Computed values

rSCAN gives CdI2-type palladium ditelluride (at a pressure of 1.5 GPa) (remark: doubtful) a mean Fermi velocity ⟨vF⟩ of 6.380 10⁵ m/s.

optB86b-vdW predicts that Cu3Au-type Ir3Sc (remark: doubtful) has a mean Fermi velocity ⟨vF⟩ of 4.070 10⁵ m/s.

PBEsol gives ordered CoGe0.5Si0.5 (P4/mmm, #123) (at a pressure of 8 GPa) (remark: doubtful) a mean Fermi velocity ⟨vF⟩ of 3.502 10⁵ m/s.

WC gives TaTiN2 (P4/mmm, #123) (remark: doubtful) a mean Fermi velocity ⟨vF⟩ of 8.074 10⁵ m/s.

PBEsol gives NiPtMn (P3m1, #156) (remark: not the ground state) a mean Fermi velocity ⟨vF⟩ of 3.031 10⁵ m/s, a spin polarisation in the vicinity of the Fermi level of -9.19 %, a maximum atom-resolved spin moment of 3.364 μB, a directionally averaged bare plasma frequency of 5.644 eV, a bare in-plane plasma frequency ωp,ab of 5.965 eV and a c-axis Drude plasma frequency of 4.939 eV.

r²SCAN gives GaInNSb (P3m1, #156) ((0001)-plane biaxial strain: -0.5%) (remark: doubtful) a mean Fermi velocity ⟨vF⟩ of 4.512 10⁵ m/s.

r²SCAN+rVV10 predicts that L12 Ni3Mn (remark: doubtful) has a mean Fermi velocity ⟨vF⟩ of 4.214 10⁵ m/s.

PBEsol gives hcp La (P63/mmc) (+1.6% biaxial strain in the (0001) plane, other dimensions held) (remark: doubtful) a mean Fermi velocity ⟨vF⟩ of 3.631 10⁵ m/s.

r²SCAN predicts that RuCo (Cmcm, #63) (remark: doubtful) has a mean Fermi velocity ⟨vF⟩ of 2.591 10⁵ m/s.

PBEsol gives CaGeP2 (P3m1, #156) a mean Fermi velocity ⟨vF⟩ of 1.953 10⁵ m/s.

optB88-vdW predicts that AuTlAsCl (P3m1) (at 2 GPa) (remark: doubtful) has a mean Fermi velocity ⟨vF⟩ of 3.149 10⁵ m/s.

rVV10 predicts that TlAuSeTe (P3m1, #156) (at a pressure of 2 GPa) has a mean Fermi velocity ⟨vF⟩ of 2.800 10⁵ m/s.

r²SCAN gives silver indium telluride (AgInTe2) (R3m, #160) (remark: doubtful) a mean Fermi velocity ⟨vF⟩ of 3.267 10⁵ m/s.

LDA predicts that Se (C2/m) has a mean Fermi velocity ⟨vF⟩ of 5.816 10⁵ m/s.

PW91 predicts that BiPb (P4/mmm, #123) (remark: doubtful) has a mean Fermi velocity ⟨vF⟩ of 11.08 10⁵ m/s.

PBEsol predicts that NiIrRuCu (F-43m, #216) has a mean Fermi velocity ⟨vF⟩ of 1.967 10⁵ m/s.

LDA (VWN) gives TiSTe (P3m1, #156) a mean Fermi velocity ⟨vF⟩ of 2.550 10⁵ m/s.

LAK predicts that NiAs-type ZrTe (P63/mmc) (remark: doubtful) has a mean Fermi velocity ⟨vF⟩ of 3.440 10⁵ m/s.

PBEsol gives CsCl-type CdGd (Pm-3m, #221) (using the GdMg cell parameters) a mean Fermi velocity ⟨vF⟩ of 2.695 10⁵ m/s and a maximum atom-resolved spin moment of 6.934 μB.

WC predicts that MoSiC2 (P3m1, #156) (+3% biaxial (10-10) strain at constant perpendicular cell length) has a mean Fermi velocity ⟨vF⟩ of 3.313 10⁵ m/s.

r²SCAN+rVV10 gives ScAlAs2 (P4/mmm) a mean Fermi velocity ⟨vF⟩ of 6.464 10⁵ m/s.

LDA gives body-centered cubic gold a mean Fermi velocity ⟨vF⟩ of 14.21 10⁵ m/s, an elastic stiffness coefficient c11 of 183.2 GPa, an elastic stiffness coefficient c12 of 193.9 GPa and an elastic stiffness coefficient c44 of 76.17 GPa.

LDA predicts that RuAl (Pm-3m) (on the lattice of NiAl) (remark: doubtful) has a mean Fermi velocity ⟨vF⟩ of 6.745 10⁵ m/s.

In the lab, unstrained CrN (Fm-3m) shows an ordered moment of 2.4 μB (for Cr, in the orthorhombic phase below the Néel point, by neutron diffraction). PBE gives B1 chromium nitride (uniaxially strained by -3% along [111], zero transverse strain) (remark: not the ground state) a mean Fermi velocity ⟨vF⟩ of 2.281 10⁵ m/s, a spin polarisation in the vicinity of the Fermi level of 67.71 %, a maximum atom-resolved spin moment of 2.286 μB and a stress along the uniaxial loading direction (positive for tension) of -8.573 GPa.